DFT results

| compound | symmetry | system | expt. | functional | average volume per atom [Å³ per atom] |
|---|---|---|---|---|---|
| orthorhombic Fe<sub>3</sub>Co | Cmmm, No. 65 | -0.75% uniaxial strain along [001] | - | SevenNet-l3i5 (machine-learned potential) | 11.2 |
| zinc-blende indium arsenide | F-43m, No. 216 | -1% biaxial strain in the (001) plane | unstrained InAs (F-43m): volume = 27.79 Å³/atom (diffraction) | revPBE+D3(BJ) | 28.1 |
| B4 magnesium selenide | - | - | - | LAK | 26.6 |
| zinc-blende indium antimonide | F-43m, No. 216 | -0.5% uniaxial strain along [111] | unstrained InSb (F-43m): volume = 33.98 Å³/atom (diffraction) | r²SCAN | 35.1 |
| tetragonal tin(IV) fluoride | I4/mmm, No. 139 | - | volume = 13.01 Å³/atom (diffraction) | PET-OMAD-S+D3(BJ) (machine-learned potential) | 13.1 |
| tetragonal CaPb | P4/mmm, No. 123 | - | - | GGA-PBEsol | 28.7 |
| LiCo3C | Pm-3m | - | - | PET-OMat-S (machine-learned potential) | 10.3 |
| rhombohedral ordered Hf<sub>1.5</sub>Zr<sub>0.5</sub>Mo<sub>0.5</sub>W<sub>0.5</sub>N<sub>3</sub> | R3, No. 146 | - | - | r²SCAN | 11.4 |